DFT results

r²SCAN gives NdPt₃B (neodymium platinum boride) (P4mm) (remark: metallic, and in good metals electrons carry most of the heat) a Wiedemann–Franz estimate of κe at T = 300 K of 88 W m-1 K-1, a B/G ratio of 2.81, a longitudinal wave velocity of 4.28 km s⁻¹, a vt of 2.10 km s⁻¹, a Debye-averaged speed of sound of 2.36 km s⁻¹, a Debye temp. of 276 K and a lower limit of lattice thermal conductivity of 0.73 W m-1 K-1.

r²SCAN gives ordered NbW₀.₅Mo₀.₅ (P4/mmm) (remark: metallic, and in good metals electrons carry most of the heat) a Wiedemann–Franz estimate of κe at T = 300 K of 160 W m-1 K-1, a B/G ratio of 2.96, a longitudinal wave velocity of 5.44 km s⁻¹, a vt of 2.63 km s⁻¹, a Debye-averaged speed of sound of 2.95 km s⁻¹, a Debye temp. of 344 K and a lower limit of lattice thermal conductivity of 0.91 W m-1 K-1.

r²SCAN predicts that the Hf-Pt-Ga compound HfPt₆Ga (P4/mmm) (remark: metallic, and in good metals electrons carry most of the heat) has a Wiedemann–Franz estimate of κe at T = 300 K of 24 W m-1 K-1, a B/G ratio of 2.78, a longitudinal wave velocity of 4.34 km s⁻¹, a vt of 2.14 km s⁻¹, a Debye-averaged speed of sound of 2.40 km s⁻¹, a Debye temp. of 286 K and a lower limit of lattice thermal conductivity of 0.77 W m-1 K-1.

r²SCAN predicts that the Sc-Ti-Cu compound ScTiCu (P4/nmm) (remark: metallic, and in good metals electrons carry most of the heat) has a Wiedemann–Franz estimate of κe at T = 300 K of 11 W m-1 K-1, a B/G ratio of 2.33, a longitudinal wave velocity of 5.53 km s⁻¹, a vt of 2.89 km s⁻¹, a Debye-averaged speed of sound of 3.23 km s⁻¹, a Debye temp. of 372 K and a lower limit of lattice thermal conductivity of 0.94 W m-1 K-1.

r²SCAN predicts that LaCuIn (P-62m) (remark: metallic, and in good metals electrons carry most of the heat) has a Wiedemann–Franz estimate of κe at T = 300 K of 9.8 W m-1 K-1, a B/G ratio of 2.15, a longitudinal wave velocity of 3.80 km s⁻¹, a vt of 2.03 km s⁻¹, a Debye-averaged speed of sound of 2.27 km s⁻¹, a Debye temp. of 236 K and a lower limit of lattice thermal conductivity of 0.53 W m-1 K-1.

r²SCAN predicts that BaRh₂Ge₂ (barium rhodium germanide) (I4/mmm) (remark: metallic, and in good metals electrons carry most of the heat) has a κe at 300 K (Wiedemann–Franz, PBEsol) of 38 W m-1 K-1, a B/G ratio of 1.64, a longitudinal wave velocity of 4.12 km s⁻¹, a vt of 2.39 km s⁻¹, a Debye-averaged speed of sound of 2.65 km s⁻¹, a Debye temp. of 284 K and a lower limit of lattice thermal conductivity of 0.64 W m-1 K-1.

r²SCAN predicts that the Nb-Cr-Al compound Nb₂Cr₃Al (R3̄m) (remark: metallic, and in good metals electrons carry most of the heat) has a Wiedemann–Franz estimate of κe at T = 300 K of 39 W m-1 K-1, a B/G ratio of 2.28, a longitudinal wave velocity of 6.86 km s⁻¹, a vt of 3.61 km s⁻¹, a Debye-averaged speed of sound of 4.04 km s⁻¹, a Debye temp. of 497 K and a lower limit of lattice thermal conductivity of 1.3 W m-1 K-1.

r²SCAN predicts that Co₃Ga₂Ge (cobalt gallium germanide) (Cmmm) (remark: metallic, and in good metals electrons carry most of the heat) has a κe at 300 K (Wiedemann–Franz, PBEsol) of 67 W m-1 K-1, a B/G ratio of 2.35, a longitudinal wave velocity of 5.63 km s⁻¹, a vt of 2.93 km s⁻¹, a Debye-averaged speed of sound of 3.28 km s⁻¹, a Debye temp. of 430 K and a lower limit of lattice thermal conductivity of 1.2 W m-1 K-1.

r²SCAN gives Ti4IrAg (P4/mmm) (remark: metallic, and in good metals electrons carry most of the heat) a Wiedemann–Franz estimate of κe at T = 300 K of 28 W m-1 K-1, a B/G ratio of 2.02, a longitudinal wave velocity of 5.43 km s⁻¹, a vt of 2.96 km s⁻¹, a Debye-averaged speed of sound of 3.30 km s⁻¹, a Debye temp. of 388 K and a lower limit of lattice thermal conductivity of 0.98 W m-1 K-1.

r²SCAN gives NbW₂MoB₄ (niobium tungsten molybdenum boride) (Amm2) (remark: metallic, and in good metals electrons carry most of the heat) a Wiedemann–Franz estimate of κe at T = 300 K of 48 W m-1 K-1, a B/G ratio of 1.56, a longitudinal wave velocity of 7.18 km s⁻¹, a vt of 4.22 km s⁻¹, a Debye-averaged speed of sound of 4.68 km s⁻¹, a Debye temp. of 635 K and a lower limit of lattice thermal conductivity of 1.8 W m-1 K-1.

r²SCAN predicts that Y₃As₂S (Immm) (remark: metallic, and in good metals electrons carry most of the heat) has a Wiedemann–Franz estimate of κe at T = 300 K of 44 W m-1 K-1, a B/G ratio of 1.45, a longitudinal wave velocity of 5.60 km s⁻¹, a vt of 3.36 km s⁻¹, a Debye-averaged speed of sound of 3.71 km s⁻¹, a Debye temp. of 386 K and a lower limit of lattice thermal conductivity of 0.83 W m-1 K-1.

r²SCAN gives Pd₅CdP (palladium cadmium phosphide) (P4/mmm) (remark: metallic, and in good metals electrons carry most of the heat) a Wiedemann–Franz estimate of κe at T = 300 K of 71 W m-1 K-1, a B/G ratio of 3.05, a longitudinal wave velocity of 4.77 km s⁻¹, a vt of 2.28 km s⁻¹, a Debye-averaged speed of sound of 2.56 km s⁻¹, a Debye temp. of 306 K and a lower limit of lattice thermal conductivity of 0.84 W m-1 K-1.

r²SCAN predicts that ScRu₃C (scandium ruthenium carbide) (Pm3̄m) (remark: metallic, and in good metals electrons carry most of the heat) has a Wiedemann–Franz estimate of κe at T = 300 K of 52 W m-1 K-1, a B/G ratio of 1.67, a longitudinal wave velocity of 7.13 km s⁻¹, a vt of 4.11 km s⁻¹, a Debye-averaged speed of sound of 4.56 km s⁻¹, a Debye temp. of 573 K and a lower limit of lattice thermal conductivity of 1.5 W m-1 K-1.

r²SCAN predicts that TaReSi (tantalum rhenium silicide) (P6̄2m) (remark: metallic, and in good metals electrons carry most of the heat) has a κe at 300 K (Wiedemann–Franz, PBEsol) of 4.6 W m-1 K-1, a B/G ratio of 2.18, a longitudinal wave velocity of 5.48 km s⁻¹, a vt of 2.92 km s⁻¹, a Debye-averaged speed of sound of 3.26 km s⁻¹, a Debye temp. of 396 K and a lower limit of lattice thermal conductivity of 1.0 W m-1 K-1. Experimentally, TaReSi (orthorhombic TiFeSi type, Ima2) has a Debye temperature of 338 K (ceramic, calorimetric, low-temperature specific heat).

r²SCAN gives Nb₃C₂P (P6₃/mmc) (remark: metallic, and in good metals electrons carry most of the heat) a κe at 300 K (Wiedemann–Franz, PBEsol) of 12 W m-1 K-1, a B/G ratio of 1.67, a longitudinal wave velocity of 8.00 km s⁻¹, a vt of 4.61 km s⁻¹, a Debye-averaged speed of sound of 5.12 km s⁻¹, a Debye temp. of 653 K and a lower limit of lattice thermal conductivity of 1.8 W m-1 K-1.

r²SCAN gives Ni₄Sb₃Te₅ (R3) (remark: metallic, and in good metals electrons carry most of the heat) a Wiedemann–Franz estimate of κe at T = 300 K of 22 W m-1 K-1, a B/G ratio of 1.77, a longitudinal wave velocity of 4.28 km s⁻¹, a vt of 2.43 km s⁻¹, a Debye-averaged speed of sound of 2.70 km s⁻¹, a Debye temp. of 290 K and a lower limit of lattice thermal conductivity of 0.66 W m-1 K-1.

r²SCAN predicts that the Ca-Pd-Au compound CaPdAu (Imma) (remark: metallic, and in good metals electrons carry most of the heat) has a Wiedemann–Franz estimate of κe at T = 300 K of 67 W m-1 K-1, a B/G ratio of 2.57, a longitudinal wave velocity of 4.00 km s⁻¹, a vt of 2.02 km s⁻¹, a Debye-averaged speed of sound of 2.27 km s⁻¹, a Debye temp. of 249 K and a lower limit of lattice thermal conductivity of 0.61 W m-1 K-1.

r²SCAN gives the Nb-W compound NbW (Fd3̄m) (remark: metallic, and in good metals electrons carry most of the heat) a Wiedemann–Franz estimate of κe at T = 300 K of 120 W m-1 K-1, a B/G ratio of 3.22, a longitudinal wave velocity of 5.03 km s⁻¹, a vt of 2.35 km s⁻¹, a Debye-averaged speed of sound of 2.65 km s⁻¹, a Debye temp. of 308 K and a lower limit of lattice thermal conductivity of 0.83 W m-1 K-1.

r²SCAN predicts that the Ba-Ca-Mg compound BaCaMg (Imma) (remark: metallic, and in good metals electrons carry most of the heat) has a Wiedemann–Franz estimate of κe at T = 300 K of 9.6 W m-1 K-1, a B/G ratio of 1.97, a longitudinal wave velocity of 3.24 km s⁻¹, a vt of 1.78 km s⁻¹, a Debye-averaged speed of sound of 1.99 km s⁻¹, a Debye temp. of 169 K and a lower limit of lattice thermal conductivity of 0.31 W m-1 K-1.

r²SCAN predicts that TiB (Pnma) (remark: metallic, and in good metals electrons carry most of the heat) has a Wiedemann–Franz estimate of κe at T = 300 K of 46 W m-1 K-1, a B/G ratio of 1.07, a longitudinal wave velocity of 10.3 km s⁻¹, a vt of 6.63 km s⁻¹, a Debye-averaged speed of sound of 7.28 km s⁻¹, a Debye temp. of 986 K and a lower limit of lattice thermal conductivity of 2.7 W m-1 K-1. In the lab, it shows a Debye temperature of 662 K (calorimetric, traces of TiB2, low-temperature specific heat).

r²SCAN gives the Ru-Rh compound RuRh₅ (P4/mmm) (remark: metallic, and in good metals electrons carry most of the heat) a Wiedemann–Franz estimate of κe at T = 300 K of 94 W m-1 K-1, a B/G ratio of 1.67, a longitudinal wave velocity of 6.49 km s⁻¹, a vt of 3.75 km s⁻¹, a Debye-averaged speed of sound of 4.16 km s⁻¹, a Debye temp. of 518 K and a lower limit of lattice thermal conductivity of 1.4 W m-1 K-1.

r²SCAN predicts that Sr₂RuRhGe₂ (strontium ruthenium rhodium germanide) (P4̄m2) (remark: metallic, and in good metals electrons carry most of the heat) has a κe at 300 K (Wiedemann–Franz, PBEsol) of 17 W m-1 K-1, a B/G ratio of 1.32, a longitudinal wave velocity of 3.85 km s⁻¹, a vt of 2.36 km s⁻¹, a Debye-averaged speed of sound of 2.60 km s⁻¹, a Debye temp. of 272 K and a lower limit of lattice thermal conductivity of 0.59 W m-1 K-1.

r2SCAN+U predicts that Sr2FeO4 (I4/mmm) (remark: metallic, and in good metals electrons carry most of the heat) has a κe at 300 K (Wiedemann–Franz, PBEsol) of 12 W m-1 K-1, a B/G ratio of 1.78, a longitudinal wave velocity of 6.45 km s⁻¹, a vt of 3.65 km s⁻¹, a Debye-averaged speed of sound of 4.06 km s⁻¹, a Debye temp. of 512 K and a lower limit of lattice thermal conductivity of 1.4 W m-1 K-1.

r2SCAN+rVV10 predicts that the Sr-Pd-Zn compound Sr₂PdZn (R3m) (remark: metallic, and in good metals electrons carry most of the heat) has an electronic part of the thermal conductivity (WF law, r2SCAN, 300 K) of 54 W m-1 K-1, a B/G ratio of 2.59, a longitudinal wave velocity of 3.05 km s⁻¹, a vt of 1.54 km s⁻¹, a Debye-averaged speed of sound of 1.72 km s⁻¹, a Debye temp. of 161 K and a lower limit of lattice thermal conductivity of 0.33 W m-1 K-1.